First-principles data

Task: estimate the LDA result for Bi2Te5 (C2/m).
Answer: formation energy -0.01 eV per atom

Task: estimate the AM05 result for rhombohedral Zn2Mg2SeTe3 (R3m, No. 160) (ε_[11-20] = +1%, uniaxial).
Answer: energy relative to the unstrained cell 0.679 meV/atom and uniaxial stress, positive in tension 0.506 GPa

Q: What does WC give for zinc-blende HgTe (biaxially strained by +2.4% in the (001) plane)?
A: The volume is 35.3 Å³ per atom.
In the lab, unstrained HgTe (F-43m) shows a volume of 34.01 Å³/atom (diffraction).

Q: What does LDA (VWN) give for tetragonal MnFe2Ni3 (P4/mmm, No. 123)?
A: The density of states within about 0.2 eV of the Fermi level is 1.054 states/eV per atom, the spin polarisation near the Fermi level is -57.78 % and the largest spin moment on one atom is 3.185 μB.

Q: What does r2SCAN give for tetragonal RbAuC2 (P42/mmc, No. 131)?
A: The highest zone-centre vibration of the computed cell is 2036 cm⁻¹.

Q: What does r2SCAN give for orthorhombic NaLi2Zr3Rh3Sn3 (Imm2, No. 44)?
A: The highest zone-centre vibration of the computed cell is 391.3 cm⁻¹ and the energy of mixing from LiZrRhSn and NaZrRhSn in the F-43m structure is 4.978 meV/atom.

Q: What does HSE06 give for Rh2Ga2Sn (P-3m1) (remark: without LO-TO splitting)?
A: The highest zone-center phonon is 227 cm⁻¹.

Q: What does HSE06 give for BeMg3S4 (I-42m)?
A: The calculated smallest direct gap is 4.510 eV.

Task: estimate the PET-OMAD-S (machine-learned potential) result for HgZn4SeTe4 (Cm).
Answer: volume 27.9 Å³ per atom

Q: What does r2SCAN give for full-Heusler MnCo2Al (biaxially strained by -0.8% in the (001) plane) (remark: without LO-TO splitting)?
A: The highest zone-center phonon is 362 cm⁻¹.

Task: estimate the PBEsol result for tetragonal Mg3CdZr4Zn4 (I4mm, No. 107).
Answer: bulk modulus 75 GPa

Q: What does r²SCAN+rVV10 give for trigonal MnGa2S4 (P-3m1, No. 164) (remark: not the ground state)?
A: The lowest optical phonon at the zone centre (negative if imaginary) is 42.28 cm⁻¹.

Q: What does r2SCAN give for AuIn2 (Fm-3m)?
A: The volume is 23.6 Å³ per atom.
As measured, AuIn2 (Fm-3m) has a volume of 22.91 Å³/atom (diffraction).

Task: estimate the WC result for monoclinic Mg2AgZn2Hg (C2/m, No. 12) (biaxially strained by +2.25% in the (001) plane) (remark: doubtful).
Answer: energy relative to the unstrained cell 10.35 meV/atom

Task: estimate the HLE17 result for tetragonal CaCdSi2N4 (I-4, No. 82) (constrained to the CaZnSi2N4 lattice).
Answer: calculated band gap 3.25 eV

Task: estimate the LDA result for tetragonal Ge3C (P-4m2, No. 115).
Answer: density of states within about 0.2 eV of the Fermi level 0.092 states/eV per atom

Q: What does PBEsol give for cubic ScZr3N4 (Pm-3m, No. 221)?
A: The calculated band gap is 0.00 eV.

Q: What does PBEsol give for TaW2Mo (Immm) (at 8 GPa)?
A: The lowest optical phonon at the zone centre (negative if imaginary) is 157.2 cm⁻¹.

Task: estimate the HSE06 result for tetragonal Al4AsS3 (I4/mmm, No. 139).
Answer: formation energy -0.54 eV per atom

Q: What does PBEsol give for rhombohedral NaLuSb2O6 (R3, No. 146) (remark: without LO-TO splitting)?
A: The highest zone-center phonon is 623 cm⁻¹.

Task: estimate the PBEsol result for monoclinic Ba2GeSe4 (P21/m, No. 11).
Answer: calculated band gap 1.29 eV

Q: What does SevenNet-l3i5 (machine-learned potential) give for L12 TaAl3?
A: The volume is 15.9 Å³ per atom.
As measured, TaAl3 (I4/mmm) has a volume of 15.75 Å³/atom (293 K, diffraction).

Task: estimate the LDA result for tetragonal Al2TeSe4 (I4/m, No. 87) (biaxially strained by +2% in the (001) plane).
Answer: energy relative to the unstrained cell 2.590 meV/atom and mean in-plane stress, positive in tension 0.902 GPa

Q: What does r2SCAN give for cubic Sr3GeO (Pm-3m, No. 221) (constrained to the Ca3GeO lattice) (remark: without LO-TO splitting)?
A: The highest zone-center phonon is 414 cm⁻¹.

Q: What does HSE06 give for orthorhombic NiAuIn (Imma, No. 74) (ε_[010] = +1%, uniaxial) (remark: without LO-TO splitting)?
A: The highest zone-center phonon is 242 cm⁻¹.

Task: estimate the r2SCAN result for rhombohedral CdTe (R3m, No. 160).
Answer: volume 35.3 Å³ per atom
Experiment gives CdTe (F-43m) a volume of 34.01 Å³/atom (diffraction).

Q: What does LDA give for monoclinic MoAl2 (P2/m, No. 10) (constrained to the TiAl2 lattice)?
A: The calculated band gap is 0.00 eV.
Experiment gives unstrained MoAl2 (phase not stated) a band gap of 0 eV (metallic, no gap).

Q: What does sX-LDA give for trigonal CdZn5S3Te3 (P3m1, No. 156) (constrained to the MgZn5S3Te3 lattice)?
A: The calculated band gap is 0.29 eV.

Q: What does RS-DDH give for monoclinic Mg4TaPN6 (Cm, No. 8)?
A: The calculated band gap is 4.43 eV.

Task: estimate the HSE06 result for CdZn3SiO6 (R3m).
Answer: formation energy -1.42 eV per atom

Q: What does r2SCAN give for Cd2HgZnSe3S (Pmm2)?
A: The volume is 26.4 Å³ per atom.

Task: estimate the PBEsol result for trigonal Au2CrO2 (P-3m1, No. 164) (biaxially strained by -1% in the (0001) plane) (remark: doubtful: the k-mesh, or the interpolation on it, may be too coarse).
Answer: magnetic moment 0.54 μB per atom